DFT-HSE06 predicts that tetragonal Li<sub>2</sub>HgTe<sub>2</sub> [I4/mmm] has an E<sub>onset</sub> (α = 10 μm⁻¹) of 3.010 eV, a reflectance at 589 nm of 21.24 %, a refractive index at 589 nm of 2.701, an extinction coefficient κ (λ = 589 nm) of 0.146, a refractive index at 193 nm of 1.798 and an extinction coefficient κ (λ = 193 nm) of 2.000.

DFT-r2SCAN predicts that monoclinic Sr<sub>2</sub>PdPtP<sub>2</sub> [Pc] has a mass density of 6.915 g/cm³, a nearest-neighbor distance averaged over all atoms of 2.657 angstrom, a lattice parameter a of 5.992 angstrom, a b-axis length of 5.993 angstrom, a lattice constant c of 7.799 angstrom and a ∠(a, c) of the conventional cell of 112.5 degrees.

DSH gives rhombohedral magnesium zirconium trioxide [R32] a computed direct gap E<sub>g</sub>,dir of 6.462 eV.

DFT-r2SCAN predicts that tetragonal Mg<sub>2</sub>ScPd<sub>3</sub> [P4/mmm] has an atomic volume of 16.5 Å^3/atom.

rVV10 gives triclinic PtTeCl<sub>2</sub> [P-1] a ΔE<sub>f</sub> of -0.61 eV/atom.

OFR2 predicts that cubic WYbF6 [Fm-3m, No. 225] (remark: 4f levels left out) has a computed band-gap energy of 0.00 eV.

r2SCAN-L gives La3AlC [Pm-3m] an atomic volume of 28.2 Å^3/atom.

r2SCAN+rVV10 predicts that trigonal boron monosulfide [P-3m1] has a computed band-gap energy of 2.31 eV. As measured, BS (rhombohedral layered r-BS, R-3m) has a band gap of 3.1 eV (powder, 300 K, UV-visible absorption spectroscopy).

PBEsol+D3 predicts that tetragonal MgHgZn<sub>2</sub>Te<sub>4</sub> [P-4m2] has a ΔE<sub>f</sub> of -0.31 eV/atom.

DFT-HSE06 gives monoclinic Ca<sub>2</sub>InSbO<sub>6</sub> [C2/m] (remark: without LO-TO splitting) a top zone-centre optical mode of 760 1/cm.

r2SCAN+D3(BJ) predicts that trigonal Ti<sub>3</sub>Sn<sub>2</sub>S<sub>5</sub>Se<sub>5</sub> [P3m1] (at 2 GPa) has a lowest optical phonon frequency at Γ (imaginary shown as negative) of 19.28 1/cm.

DFT-PBEsol gives orthorhombic ordered Mo<sub>1.5</sub>W<sub>0.5</sub>N [Pmm2] (+2% uniaxial strain along [001], other dimensions held) a mean density of states in a window of roughly ±0.2 eV centred on E<sub>F</sub> of 0.390 states/eV per atom, a strain-induced change in total energy of 8.583 meV atom⁻¹ and a tension-positive uniaxial stress of 11.33 GPa.